{"formula": "perovskite KZnF3", "sg": "Pm-3m", "case": "Ga substituting for Zn, 12.5% Ga", "xc": "r2SCAN", "lattice parameter along the a axis [Å]": 4.072, "average of the 6 shortest interatomic distances from the doping site [Å]": 2.016, "change in average atomic volume [%]": 1.625}
{"formula": "tetragonal In2PN", "sg": "P-4m2", "case": "Pb_In center, 1-in-16 replacement", "xc": "PBE", "lattice parameter along the a axis [Å]": 3.907, "c [Å]": 5.522, "average of the 4 shortest interatomic distances from the doping site [Å]": 2.474, "change in average atomic volume [%]": 1.139}
{"formula": "tetragonal NaFeAs (sodium iron arsenide)", "sg": "P4/nmm", "case": "W_Na center, 1-in-8 replacement", "xc": "PBE", "lattice parameter along the a axis [Å]": 3.907, "c [Å]": 7.055, "average of the 9 shortest interatomic distances from the doping site [Å]": 2.625, "change in average atomic volume [%]": -1.302}
{"formula": "orthorhombic NiPdGe2", "sg": "Pmn2_1", "xc": "PBE", "lattice parameter along the a axis [Å]": 3.516, "unit cell dimension b [Å]": 5.673, "c [Å]": 6.101, "mass density [g cm⁻³]": 8.468, "mean nearest-neighbour (NN) spacing [Å]": 2.438, "smallest interatomic separation [Å]": 2.432}
{"formula": "Na2HCl", "sg": "R-3m", "case": "Se substituting for Cl, under -0.8% of biaxial strain in the (0001) plane ({111} on the underlying cubic axes), 1 in 7", "xc": "PBEsol", "lattice parameter along the a axis [Å]": 3.692, "c [Å]": 18.70, "average of the 6 shortest interatomic distances from the doping site [Å]": 2.845, "change in average atomic volume [%]": 1.675}
{"formula": "ScGaAl2N4", "sg": "Pm", "case": "O substituting for N (next to 1 Al, 2 Ga and 1 Sc), under +1.6% of biaxial strain in the (001) plane ({10-10} on the underlying hexagonal axes), 12.5% O", "xc": "PBE", "lattice parameter along the a axis [Å]": 5.284, "unit cell dimension b [Å]": 3.296, "c [Å]": 5.583, "average of the 4 shortest interatomic distances from the doping site [Å]": 2.030, "change in average atomic volume [%]": 0.330}
{"formula": "HfTi3O8", "sg": "P2", "xc": "PBEsol", "lattice parameter along the a axis [Å]": 4.635, "unit cell dimension b [Å]": 5.547, "c [Å]": 4.959}
{"formula": "CoSi2 (cobalt disilicide)", "case": "(111) slab, thickness t ≈ 9 Å", "xc": "PBEsol", "lattice parameter along the a axis [Å]": 3.766, "mean nearest-neighbour (NN) spacing [Å]": 2.287, "out-of-plane distance between the outermost atoms [Å]": 7.481}
{"formula": "WMoSe4", "sg": "P-6m2", "case": "Sb substituting for Se (next to 3 W), 1 in 16", "xc": "r²SCAN+D3(BJ)", "lattice parameter along the a axis [Å]": 3.311, "c [Å]": 13.13, "average of the 3 shortest interatomic distances from the doping site [Å]": 2.749, "change in average atomic volume [%]": 1.326}
{"formula": "CsCl-type ScRh", "xc": "r2SCAN", "lattice parameter along the a axis [Å]": 3.209, "mass density [g cm⁻³]": 7.432, "mean nearest-neighbour (NN) spacing [Å]": 2.779, "smallest interatomic separation [Å]": 2.779, "lab value": "a = 3.206 Å (CsCl type)"}
{"formula": "ordered Zr0.5Ti0.5Te2", "case": "nanosheet", "xc": "PBEsol", "lattice parameter along the a axis [Å]": 3.750, "unit cell dimension b [Å]": 6.514, "mean nearest-neighbour (NN) spacing [Å]": 2.786, "out-of-plane distance between the outermost atoms [Å]": 3.649, "mean bond length at the Te site for 3-fold coordination [Å]": 2.816}
{"formula": "MgO (magnesia)", "case": "P_O center, 1-in-16 replacement", "xc": "PBEsol", "lattice parameter along the a axis [Å]": 4.308, "average of the 6 shortest interatomic distances from the doping site [Å]": 2.335, "change in average atomic volume [%]": 7.146}
{"formula": "monoclinic Cd4S2SeTe", "sg": "Cm", "xc": "r2SCAN", "lattice parameter along the a axis [Å]": 15.96, "unit cell dimension b [Å]": 4.336, "c [Å]": 7.468, "mass density [g cm⁻³]": 5.232, "mean nearest-neighbour (NN) spacing [Å]": 2.607, "β (conventional cell) [degrees]": 117.7}
{"formula": "monoclinic Ca3WO6 (tricalcium tungstate)", "sg": "P2_1/c", "xc": "r2SCAN", "lattice parameter along the a axis [Å]": 5.545, "unit cell dimension b [Å]": 5.834, "c [Å]": 9.719, "β (conventional cell) [degrees]": 124.5, "lab value": "a = 5.546, b = 5.809 Å (powder X-ray diffraction, on the paper's own axes)"}
{"formula": "rhombohedral Ca2NCl (calcium nitride chloride)", "sg": "R-3m", "xc": "PBEsol", "lattice parameter along the a axis [Å]": 3.614, "c [Å]": 19.58, "lab value": "a = 3.666, c = 19.711 Å"}
{"formula": "trigonal SrGaAl2As", "sg": "P3m1", "case": "Cd_Ga center, 1-in-6 replacement", "xc": "r2SCAN", "lattice parameter along the a axis [Å]": 4.243, "c [Å]": 7.611, "change in average atomic volume [%]": 1.351}
{"formula": "Y2C2IBr", "case": "Cl_Br center in a sheet, 1-in-4 replacement", "xc": "PBE", "lattice parameter along the a axis [Å]": 3.842, "unit cell dimension b [Å]": 7.155, "out-of-plane distance between the outermost atoms [Å]": 6.815, "average of the 3 shortest interatomic distances from the doping site [Å]": 2.830, "change in the in-plane area per atom [%]": -0.545}
{"formula": "orthorhombic W3Re", "sg": "Immm", "xc": "r2SCAN", "lattice parameter along the a axis [Å]": 3.151, "unit cell dimension b [Å]": 4.461, "c [Å]": 8.921, "mass density [g cm⁻³]": 19.54, "mean nearest-neighbour (NN) spacing [Å]": 2.718, "smallest interatomic separation [Å]": 2.714}
{"formula": "trigonal La5YO9", "sg": "P3m1", "case": "Zr_La center (site 1 of 5), x_Zr = 20%", "xc": "PBE", "lattice parameter along the a axis [Å]": 3.827, "c [Å]": 18.10, "average of the 7 shortest interatomic distances from the doping site [Å]": 2.352, "change in average atomic volume [%]": -5.147}
{"formula": "rhombohedral InGaSe3", "sg": "R3c", "xc": "PBE", "lattice parameter along the a axis [Å]": 6.806, "c [Å]": 18.34}
{"formula": "orthorhombic W2MoN3", "sg": "Pmn2_1", "case": "O_N center (next to 3 Mo and 3 W), x_O = 16.7%", "xc": "PBE", "lattice parameter along the a axis [Å]": 2.858, "unit cell dimension b [Å]": 8.747, "c [Å]": 5.201, "average of the 6 shortest interatomic distances from the doping site [Å]": 2.203, "change in average atomic volume [%]": 4.904}
{"formula": "1T-titanium(IV) selenide", "sg": "P-3m1", "case": "Sn_Ti center, 1-in-9 replacement", "xc": "r²SCAN+D3(BJ)", "lattice parameter along the a axis [Å]": 3.585, "c [Å]": 6.048, "average of the 6 shortest interatomic distances from the doping site [Å]": 2.672, "change in average atomic volume [%]": 2.973}
{"formula": "hexagonal ordered GaSe0.5S0.5", "sg": "P-6m2", "case": "Br_Se center, 1-in-8 replacement", "xc": "PBE+D3(BJ)", "lattice parameter along the a axis [Å]": 3.712, "c [Å]": 15.61, "average of the 3 shortest interatomic distances from the doping site [Å]": 2.683, "change in average atomic volume [%]": 0.749}
{"formula": "chalcopyrite magnesium silicon arsenide", "sg": "I-42d", "xc": "PBEsol", "lattice parameter along the a axis [Å]": 5.932, "c [Å]": 10.59, "mass density [g cm⁻³]": 3.603, "mean nearest-neighbour (NN) spacing [Å]": 2.421, "mean bond length at the Mg site for 4-fold coordination [Å]": 2.617, "lab value": "a = 5.908, c = 10.6 Å"}
{"formula": "cohenite (triiron carbide)", "xc": "PBE", "lattice parameter along the a axis [Å]": 5.020, "unit cell dimension b [Å]": 6.730, "c [Å]": 4.476, "mass density [g cm⁻³]": 7.887, "mean nearest-neighbour (NN) spacing [Å]": 1.972, "smallest interatomic separation [Å]": 1.956, "lab value": "a = 5.084, b = 6.738, c = 4.514 Å (60 K, diffraction, on the paper's own axes), density 7.66 g/cm³ (cementite)"}
{"formula": "Sr2CrO4Cl", "sg": "Pbcm", "xc": "PBEsol", "lattice parameter along the a axis [Å]": 6.469, "unit cell dimension b [Å]": 7.434, "c [Å]": 11.34}
{"formula": "InGaAlN3", "sg": "Cm", "xc": "PBEsol", "lattice parameter along the a axis [Å]": 12.11, "unit cell dimension b [Å]": 3.263, "c [Å]": 7.782, "mass density [g cm⁻³]": 5.681, "mean nearest-neighbour (NN) spacing [Å]": 1.943, "β (conventional cell) [degrees]": 105.3}
{"formula": "orthorhombic TaZnB4", "sg": "Pmmm", "case": "C_B center (site 2 of 2), x_C = 12.5%", "xc": "PBE", "lattice parameter along the a axis [Å]": 3.003, "unit cell dimension b [Å]": 3.475, "c [Å]": 5.235, "average of the 3 shortest interatomic distances from the doping site [Å]": 1.686, "change in average atomic volume [%]": -0.450}
{"formula": "Mg2ZnO3", "sg": "P21/m", "xc": "PBEsol", "lattice parameter along the a axis [Å]": 5.174, "unit cell dimension b [Å]": 2.996, "c [Å]": 7.329, "mass density [g cm⁻³]": 4.735, "mean nearest-neighbour (NN) spacing [Å]": 2.104, "β (conventional cell) [degrees]": 90.07}
{"formula": "trigonal WMoSSe3", "sg": "P3m1", "case": "Nb_W center (next to 6 Se), x_Nb = 25%", "xc": "PBE+D3(BJ)", "lattice parameter along the a axis [Å]": 3.260, "c [Å]": 25.07, "average of the 6 shortest interatomic distances from the doping site [Å]": 2.563, "change in average atomic volume [%]": 0.610}
{"formula": "ThAs", "sg": "Fm-3m", "xc": "r2SCAN", "lattice parameter along the a axis [Å]": 6.013, "mass density [g cm⁻³]": 9.380, "mean nearest-neighbour (NN) spacing [Å]": 3.006, "mean bond length at the Th site for 6-fold coordination [Å]": 3.006, "lab value": "a = 5.972 Å (NaCl type)"}
{"formula": "trirutile magnesium ditantalate", "xc": "PBE", "lattice parameter along the a axis [Å]": 4.774, "c [Å]": 9.254, "mass density [g cm⁻³]": 7.594, "mean nearest-neighbour (NN) spacing [Å]": 2.005, "smallest interatomic separation [Å]": 1.988, "lab value": "a = 4.714, c = 9.204 Å (300 K, powder X-ray diffraction)"}